Within HSE06@PBE, a (001) slab of anatase hafnium oxide (I41/amd, tetragonal) (10.5 Å film) is found to have a calculated lowest direct band-gap energy E_dir of 5.670 eV. In the lab, bulk HfO2 (monoclinic, P21/c) shows a smallest direct gap of 5.61 eV (powder, 300 K, diffuse reflectance).
Within HSE06@PBE, a (100) slab of cesium lead bromide (I4/mcm, tetragonal) (8.3 Å film) is found to have a calculated lowest direct band-gap energy E_dir of 3.378 eV.
Within HSE06 hybrid DFT, a (11-20) slab of Al2NP (P3m1, trigonal) (5.2 Å film) is found to have a calculated lowest direct band-gap energy E_dir of 2.480 eV.
tetragonal lanthanum vanadate (I41/amd, tetragonal) was studied in DFT (PBE), where its calculated lowest direct band-gap energy E_dir equals 3.035 eV.
Within HSE06@PBE, a 2D sheet of rhombohedral molybdenum disulfide (2 layers) (remark: doubtful: the step to a band edge, which was taken from another method's bands, may not hold here) is found to have a calculated lowest direct band-gap energy E_dir of 2.358 eV.
A (100) slab of matlockite-type BaFCl (P4/nmm, tetragonal) (6.6 Å film) was studied in HSE06@PBE, where its calculated lowest direct band-gap energy E_dir equals 5.985 eV.
A (11-20) slab of Pb5SSe2Te2 (R3m, rhombohedral) (4.4 Å film) was studied in r2SCAN meta-GGA, where its calculated lowest direct band-gap energy E_dir equals 1.789 eV.
Within DFT (PBEsol), a (11-20) slab of Ga2AlP2Sb (P3m1, trigonal) (4.0 Å film) is found to have a calculated lowest direct band-gap energy E_dir of 1.694 eV.
Within HSE06@PBE, Bi2OSe2 (P4/nmm) is found to have a calculated lowest direct band-gap energy E_dir of 1.023 eV.
Within DFT (PBEsol), GeSiN2O (Cm) is found to have a calculated lowest direct band-gap energy E_dir of 3.654 eV.
Within WC, a (110) slab of aluminum arsenide (16.2 Å film) is found to have a calculated lowest direct band-gap energy E_dir of 1.509 eV. In experiments on bulk AlAs (zincblende, F-43m), the smallest direct gap is 3.0 eV.
Within HSE06@PBE, tin dioxide (P3121, trigonal) is found to have a calculated lowest direct band-gap energy E_dir of 3.345 eV. Experimentally, SnO2 (P42/mnm) has a band gap of 3.5 eV (approximate).